Simulation summary

When CrP₂Se₆ (space group R3, rhombohedral) is calculated with sX-LDA, the largest spin moment on one atom is 3.605 μB.

We ran HSE06 on Sr₂CuCrO₃S (space group Pmmn, orthorhombic) (spins 90° spiral) and found that its largest spin moment on one atom is 2.767 μB.

We ran HSE06 on Sr₂Cu₂Cr₂TeS₅ (space group Pm, monoclinic) (on the lattice of Ba2Cu2Cr2TeS5) and found that its largest spin moment on one atom is 3.175 μB.

When rubidium plutonium chloride (Rb₂PuCl₆) (space group P3̄m1, trigonal) is calculated with PBEsol+SOC, the largest spin moment on one atom is 3.829 μB and the largest orbital moment on one atom, in size is 3.132 μB.

We ran PBEsol on CrRh2Se4 (space group C2/m) (spins 120° spiral) and found that its largest spin moment on one atom is 2.613 μB.

We ran HLE16 on potassium manganese vanadium fluoride (KMnVF₆) (space group P312, trigonal) (-1% biaxial strain in the (0001) plane) and found that its largest spin moment on one atom is 4.731 μB.

When manganese nitride (Mn₃N) (space group P6₃22, hexagonal) is calculated with HSE06, the largest spin moment on one atom is 3.464 μB.

We ran LDA on indium manganese vanadium fluoride (InMnVF₆) (space group P312, trigonal) and found that its largest spin moment on one atom is 4.392 μB.

We ran r2SCAN+rVV10 on CaVI4 (space group P2/m) and found that its largest spin moment on one atom is 2.661 μB.

When rosiaite-type NiSb2O6 (space group P-31m) (at 1.5 GPa) is calculated with PBEsol, the largest spin moment on one atom is 1.596 μB. As measured, NiSb2O6 (P42/mnm) at ambient pressure has an ordered moment of 1.6 μB (for Ni, 1.5 K, neutron powder diffraction).

We ran r2SCAN+rVV10 on C₁₄H₁₆Cu₂N₈S₄ (space group P1̄, triclinic) and found that its largest spin moment on one atom is 0.510 μB.

We ran revTPSS on Hg2CrAl3O8 (space group R-3m) and found that its largest spin moment on one atom is 2.860 μB.

We ran r2SCAN on uranium antimonide (U₃Sb₄) (space group I4̄3d, cubic) (+0.8% biaxial strain in the (111) plane) and found that its largest spin moment on one atom is 2.246 μB. In experiments on unstrained U3Sb4 (Th3P4 type, I-43d), the ordered moment is 1.72 μB (for U, U1-4 sites, net moment along [001]).

We ran PBEsol on intermetallic TiMn₂ (space group Fd3̄m, cubic) (spins tetrahedral) and found that its largest spin moment on one atom is 0.016 μB and its energy relative to the parallel start is 5.664 meV per Mn atom.

We ran r2SCAN-L on intermetallic CrNi (space group Pm3̄m, cubic) and found that its largest spin moment on one atom is 2.937 μB.

When Ag₂CoGeSe₄ (space group Pmn2₁, orthorhombic) (spins up-up-down-down) is calculated with HSE06, the largest spin moment on one atom is 2.394 μB.

We ran LDA on cesium vanadium chloride (CsVCl₃) (space group P6₃/mmc, hexagonal) and found that its largest spin moment on one atom is 1.967 μB. Experiment gives CsVCl3 (P63/mmc) an ordered moment of 1.97 μB (for V, neutron diffraction).

We ran HSE06 on CoCuAl4O8 (space group F-43m) and found that its largest spin moment on one atom is 2.687 μB.

We ran PBEsol on copper chromium oxide (CuCrO₂) (space group P6₃/mmc, hexagonal) (-1.5% biaxial strain in the (0001) plane) and found that its largest spin moment on one atom is 2.799 μB, its magnetocrystalline anisotropy (positive for an easy axis) is 0.001 meV/atom, its magnetocrystalline anisotropy per volume (positive for an easy axis) is 0.012 MJ/m³, its orbital moment of the most magnetic element is -0.028 μB, its energy relative to the unstrained cell is 4.241 meV/atom and its mean in-plane stress, positive in tension is -4.067 GPa. When unstrained CuCrO2 (R-3m) is measured, the ordered moment is 2.8 μB (single crystal, for Cr, 5 K, neutron diffraction).

We ran LDA (VWN) on intermetallic MgRh₆Ni (space group C2/m, monoclinic) and found that its largest spin moment on one atom is 0.000 μB.

When Pu₂O₂S (space group P3̄m1, trigonal) (+2.4% uniaxial strain along [0001], other dimensions held) is calculated with optB88-vdW+U, the largest spin moment on one atom is 5.067 μB.

We ran HLE17 on Rb₂MoOCl₅ (space group I4mm, tetragonal) and found that its largest spin moment on one atom is 0.981 μB.

We ran PBEsol+SOC on CoNb2O6 (space group C2/m) and found that its largest spin moment on one atom is 2.605 μB and its largest orbital moment on one atom, in size is 0.230 μB.

When FeSbO₄ (space group I4₁md, tetragonal) (-1.2% biaxial strain in the (001) plane) is calculated with r2SCAN (remark: doubtful: the result may have an error that comes from the set-up or the analysis), the largest spin moment on one atom is 3.993 μB.

When cesium manganese bismuth chloride (CsMnBiCl₆) (space group P312, trigonal) is calculated with LDA, the largest spin moment on one atom is 4.231 μB, the magnetocrystalline anisotropy (positive for an easy axis) is 0.027 meV/atom, the magnetocrystalline anisotropy per volume (positive for an easy axis) is 0.136 MJ/m³ and the orbital moment of the most magnetic element is 0.007 μB.

We ran HSE06+D3(BJ) on hafnium vanadium sulfide (Hf₂VS₆) (space group R3̄, rhombohedral) and found that its largest spin moment on one atom is 1.094 μB.

When intermetallic Ti₂Co₃Ni₂Al₃ (space group P4mm, tetragonal) (at 8 GPa) is calculated with PBEsol (remark: doubtful), the largest spin moment on one atom is 0.034 μB.

We ran PBEsol on intermetallic Cr₂Al (space group P3̄m1, trigonal) (spins parallel) and found that its largest spin moment on one atom is 0.000 μB and its density of states within about 0.4 eV of the Fermi level is 0.637 states/eV per atom. As measured, Cr2Al (I4/mmm) has an ordered moment of 0.95 μB (for Cr).

When calcium manganese oxide (Ca₂MnO₃) (space group Immm, orthorhombic) (+3.6% uniaxial strain along [010]) is calculated with r2SCAN, the largest spin moment on one atom is 4.498 μB, the energy relative to the unstrained cell is 8.503 meV/atom and the uniaxial stress, positive in tension is 5.770 GPa.

When Ca₂V₂O₆F (space group P1, triclinic) is calculated with r2SCAN, the largest spin moment on one atom is 0.930 μB.

We ran HSE06 on bismuth vanadium selenide (BiVSe₄) (space group Pnna, orthorhombic) and found that its largest spin moment on one atom is 1.759 μB.

When OsTlBr6 (space group R-3m) (-0.75% uniaxial strain along [11-20]) is calculated with PBEsol, the largest spin moment on one atom is 1.603 μB, the energy relative to the unstrained cell is 0.023 meV/atom and the uniaxial stress, positive in tension is -0.024 GPa.